Calculated properties

| crystal | symmetry | system | experiment | functional | volume [Å³/atom] |
|---|---|---|---|---|---|
| trigonal GaIn3Se2S2 | P3m1 | - | - | PET-OMat-S+D3(BJ) (machine-learned potential) | 26.6 |
| orthorhombic ordered AgI0.5Br0.5 | Amm2 | - | - | PET-MAD-S 1.6 (machine-learned potential) | 28.0 |
| MgScGaSnN4 | Pm | +2.4% biaxial strain in the (100) plane | - | GGA-PBE | 14.1 |
| Al4HfZrC5 | R3m | +0.75% uniaxial strain along [11-20] | - | MACE-MPA-0 (machine-learned potential) | 12.1 |
| NbWAl10 | P312 | - | - | rSCAN | 15.5 |
| monoclinic Pt2VSe6 | C2/m | - | - | PBE+D3(BJ) | 20.0 |
| orthorhombic Co6Zn4O13 | Fmm2 | - | - | PBE+U | 13.4 |
| orthorhombic Zn3S2Se | Imm2 | (010)-plane biaxial strain: -1% | - | revPBE | 21.5 |
| hexagonal InAg2 | P6_3/mmc | - | - | r²SCAN | 19.1 |
| tetragonal Ir2GdKSe6 | P4/mmm | (001)-plane biaxial strain: -1.2% | - | PET-OMat-S (machine-learned potential) | 23.5 |
| trigonal InCu2ScO4 | P-3m1 | (0001)-plane biaxial strain: +2% | - | r²SCAN | 13.6 |
| PbSiP2 | R3m | +0.8% biaxial strain in the (0001) plane | - | PET-MAD-S 1.6+D3(BJ) (machine-learned potential) | 26.9 |
| trigonal GePb4C | P3m1 | - | - | LAK | 31.1 |
| orthorhombic ordered Ge0.125Si0.875 | Amm2 | (100)-plane biaxial strain: +1% | - | LDA | 20.1 |
| hexagonal TiN (titanium(III) nitride) | P6_3/mmc | - | TiN (Fm-3m): volume = 9.51 Å³/atom (diffraction) | MACE-MPA-0 (machine-learned potential) | 9.4 |
| α-manganese monotelluride | P6_3/mmc | - | volume = 25.70 Å³/atom (300 K, diffraction) | GGA-PBE | 23.5 |